r²SCAN gives NaGdOs3Si3 in P4/nmm, tetragonal (remark: the magnetic order is undecided) a largest atom-resolved magnetic moment of 7.05 Bohr magnetons, a net magnetization of 0.58 T, a Fermi-level spin polarization magnitude of 7 % and an energy advantage of parallel spin alignment over the best alternative arrangement of -0.1 meV per magnetic atom. r2SCAN+U+rVV10 predicts that Tl22Cu8ScMoBr48 in P-1 (remark: the magnetic order is undecided) has a largest atom-resolved magnetic moment of 2.32 Bohr magnetons, a net magnetization of 0.02 T and an energy advantage of parallel spin alignment over the best alternative arrangement of 0.0 meV per magnetic atom. r²SCAN gives Sc2MgC in R-3m, rhombohedral a largest atom-resolved magnetic moment of 0.10 Bohr magnetons, a net magnetization of 0.00 T, a Fermi-level spin polarization magnitude of 0.00 % and an energy advantage of parallel spin alignment over the best alternative arrangement of -13 meV per magnetic atom. r2SCAN+U predicts that Ni16CoSi7O32 in Cm, monoclinic has a largest atom-resolved magnetic moment of 2.91 Bohr magnetons, a net magnetization of 0.00 T and an energy advantage of parallel spin alignment over the best alternative arrangement of -26 meV per magnetic atom. r2SCAN+rVV10 predicts that In2V3Cl8 in C2/m, monoclinic (remark: the magnetic order is undecided) has a largest atom-resolved magnetic moment of 2.43 Bohr magnetons, a net magnetization of 0.11 T and an energy advantage of parallel spin alignment over the best alternative arrangement of -33 meV per magnetic atom. r²SCAN predicts that FeRh6B3 in Cm has a largest atom-resolved magnetic moment of 3.08 Bohr magnetons, a net magnetization of 0.50 T, a Fermi-level spin polarization magnitude of 28 % and an energy advantage of parallel spin alignment over the best alternative arrangement of 37 meV per magnetic atom. Experimentally, FeRh6B3 (alloy, P63mc) has a saturation moment per atom of 0.36 μB (magnetisation measurement). r²SCAN predicts that BaCo3N2 in P-3m1, trigonal (remark: the magnetic order is undecided) has a largest atom-resolved magnetic moment of 1.73 Bohr magnetons, a net magnetization of 0.00 T, a Fermi-level spin polarization magnitude of 0.00 % and an energy advantage of parallel spin alignment over the best alternative arrangement of -21 meV per magnetic atom. r2SCAN+U predicts that double perovskite LiLa2MoO6 has a largest atom-resolved magnetic moment of 0.51 Bohr magnetons, a net magnetization of 0.09 T and an energy advantage of parallel spin alignment over the best alternative arrangement of 1 meV per magnetic atom. r2SCANh predicts that Ba6Mo5O20(BO3) in P-1 (remark: the magnetic order is undecided) has a largest atom-resolved magnetic moment of 0.46 Bohr magnetons, a net magnetization of 0.02 T and an energy advantage of parallel spin alignment over the best alternative arrangement of 0.0 meV per magnetic atom. r²SCAN gives Ta5WCrC5 in Cmmm, orthorhombic a largest atom-resolved magnetic moment of 1.28 Bohr magnetons, a net magnetization of 0.00 T, a Fermi-level spin polarization magnitude of 0.00 % and an energy advantage of parallel spin alignment over the best alternative arrangement of -56 meV per magnetic atom. r²SCAN predicts that cubic SrMoO3 has a largest atom-resolved magnetic moment of 0.78 Bohr magnetons, a net magnetization of 0.00 T, a Fermi-level spin polarization magnitude of 0.00 % and an energy advantage of parallel spin alignment over the best alternative arrangement of -95.6 meV per magnetic atom. r²SCAN predicts that Nb13VAlB30 in P-6m2 has a largest atom-resolved magnetic moment of 1.03 Bohr magnetons, a net magnetization of 0.00 T, a Fermi-level spin polarization magnitude of 0.00 % and an energy advantage of parallel spin alignment over the best alternative arrangement of -5 meV per magnetic atom. r2SCAN0 predicts that Sr2CrO3 in Immm, orthorhombic has a largest atom-resolved magnetic moment of 2.85 Bohr magnetons, a net magnetization of 0.00 T and an energy advantage of parallel spin alignment over the best alternative arrangement of -197.5 meV per magnetic atom. r²SCAN gives LiZn6Mo16TcO56 in P1, triclinic (remark: the magnetic order is undecided) a largest atom-resolved magnetic moment of 2.11 Bohr magnetons, a net magnetization of 0.03 T and an energy advantage of parallel spin alignment over the best alternative arrangement of 0.0 meV per magnetic atom. r2SCAN+U gives LiFeGeO4 in Pnma, orthorhombic a largest atom-resolved magnetic moment of 3.99 Bohr magnetons, a net magnetization of 0.00 T and an energy advantage of parallel spin alignment over the best alternative arrangement of -82 meV per magnetic atom. r²SCAN predicts that LiGdCl4 in I41/a, tetragonal (remark: the magnetic order is undecided) has a largest atom-resolved magnetic moment of 6.97 Bohr magnetons, a net magnetization of 0.59 T and an energy advantage of parallel spin alignment over the best alternative arrangement of 0.0 meV per magnetic atom. r2SCAN+U+rVV10 gives YCu2O4 in C2/c, monoclinic a largest atom-resolved magnetic moment of 0.64 Bohr magnetons, a net magnetization of 0.00 T and an energy advantage of parallel spin alignment over the best alternative arrangement of -2 meV per magnetic atom. r²SCAN predicts that Ni6IrCu in P-6m2 has a largest atom-resolved magnetic moment of 0.77 Bohr magnetons, a net magnetization of 0.63 T, a Fermi-level spin polarization magnitude of 61 % and an energy advantage of parallel spin alignment over the best alternative arrangement of 36 meV per magnetic atom. r2SCAN+U predicts that MnAu2TeO6 in C2, monoclinic has a largest atom-resolved magnetic moment of 2.71 Bohr magnetons, a net magnetization of 0.00 T and an energy advantage of parallel spin alignment over the best alternative arrangement of -5 meV per magnetic atom. r²SCAN predicts that W12FeAl in Cmmm, orthorhombic has a largest atom-resolved magnetic moment of 2.54 Bohr magnetons, a net magnetization of 0.00 T, a Fermi-level spin polarization magnitude of 0.00 % and an energy advantage of parallel spin alignment over the best alternative arrangement of -97 meV per magnetic atom. r2SCAN+rVV10 gives RbSr5Cr8P8 in Cm, monoclinic a largest atom-resolved magnetic moment of 2.87 Bohr magnetons, a net magnetization of 0.00 T, a Fermi-level spin polarization magnitude of 0.00 % and an energy advantage of parallel spin alignment over the best alternative arrangement of -187 meV per magnetic atom. r²SCAN predicts that NbB3O6 in Pm has a largest atom-resolved magnetic moment of 0.61 Bohr magnetons, a net magnetization of 0.00 T and an energy advantage of parallel spin alignment over the best alternative arrangement of -19 meV per magnetic atom. r²SCAN predicts that Fe13Pt3 in Amm2, orthorhombic has a largest atom-resolved magnetic moment of 3.03 Bohr magnetons, a net magnetization of 2.21 T, a Fermi-level spin polarization magnitude of 50 % and an energy advantage of parallel spin alignment over the best alternative arrangement of 87 meV per magnetic atom. r2SCAN+U predicts that Ni7Ga2O10 in Cm, monoclinic has a largest atom-resolved magnetic moment of 1.68 Bohr magnetons, a net magnetization of 0.06 T and an energy advantage of parallel spin alignment over the best alternative arrangement of -87 meV per magnetic atom.